First-principles data

We ran DFT-LDA on the (110) surface of cubic BiInRh in F-43m (t_film = 20.5 Å) and found that its electronic DOS in a window of about ±0.2 eV centered on the Fermi energy is 0.498 states/eV per atom.

When a (10-10) thin film of Al5V (~13 Å slab cut parallel to the {11-20} planes of the hexagonal parent structure) is calculated with PBEsol+DMFT, the calculated band gap Eg is 0.0 eV.

We ran vdW-DF3-opt2 on tetragonal Pt2BaAs2 in I4/mmm and found that its electronic DOS in a window of about ±0.4 eV centered on the Fermi energy is 0.454 states/eV per atom.

We ran DFT (PBEsol) on monoclinic IrRb4O4 in C2/m (remark: doubtful: the gap is so narrow that the bands may be inverted) and found that its CBM effective mass is 4.57 m_0.

We ran r2SCAN meta-GGA on hexagonal Ga3MnY2 in P63/mmc and found that its enthalpy of formation is -0.6 eV/atom.

We ran r2SCAN meta-GGA on the (110) surface of tetragonal CuPdHf4 in P4/mmm (t_film = 6.7 Å) and found that its electronic DOS in a window of about ±0.2 eV centered on the Fermi energy is 0.921 states/eV per atom.

We ran r2SCAN+SOC on the (001) surface of orthorhombic Zn3Ir2Ca3 in Cmcm (t_film = 7.4 Å) and found that its electronic DOS in a window of about ±0.2 eV centered on the Fermi energy is 0.177 states/eV per atom.

We ran MACE-MPA-0 (machine-learned potential) on cubic ZrAg3NaSe4 in P-43m and found that its enthalpy of formation is -0.7 eV/atom.

We ran PET-OMat-S (machine-learned potential) on rhombohedral GaYSe2 in R-3m and found that its G_VRH is 24.18 GPa, its VRH-averaged elastic modulus E is 59.77 GPa, its elastic constant C11 is 72.75 GPa, its elastic constant C12 is 19.37 GPa, its elastic constant C13 is 24.02 GPa and its elastic constant C33 is 59.56 GPa.

When the (110) surface of orthorhombic ordered Sn0.25Si0.25Ge0.5 in Imm2 (H-passivated thin film, t = 11.8 Å) is calculated with SevenNet-0 (machine-learned potential), the surface formation energy with respect to the bulk and H2 molecules is 0.147 J/m2.

When a neutral Sc_i center in tetragonal InSc8S4 in I4/m (26-atom simulation cell) is calculated with OFR2, the electronic DOS in a window of about ±0.4 eV centered on the Fermi energy is 0.749 states/eV per atom.

When SnSSe in C2/c is calculated with HISS, the calculated band gap Eg is 2.1 eV. Experimentally, SnSSe (alloy, P-3m1) has a band gap of 1.59 eV (nanostructure, diffuse reflectance).

When an Al_Ge center (site 2 of 2) in orthorhombic Fe2MnGe3 in Cmmm (site fraction 1/18) is calculated with BEEF-vdW, the electronic DOS in a window of about ±0.4 eV centered on the Fermi energy is 0.636 states/eV per atom, the spin polarisation of the electronic states near the Fermi level is -35.65 %, the net spin magnetization integrated over the cell is 29.75 μ_B and the largest single-site spin moment (m_max) is 2.135 μ_B.

We ran r2SCAN meta-GGA on the (100) surface of GdAlO3 perovskite in Pnma (5.3 Å film) and found that its largest single-site spin moment (m_max) is 6.912 μ_B.

When hexagonal YH2Cl in P6/mmm is calculated with HSEsol, the calculated largest Eg near the Fermi energy is 0.989 eV and the calculated energy of the lowest unoccupied state relative to the highest occupied state is 0.989 eV.

When a (11-20) thin film of AuAgCa2As2 (thickness: approx. 9 Å) is calculated with DFT (PBEsol), the ionization potential is 4.1 eV.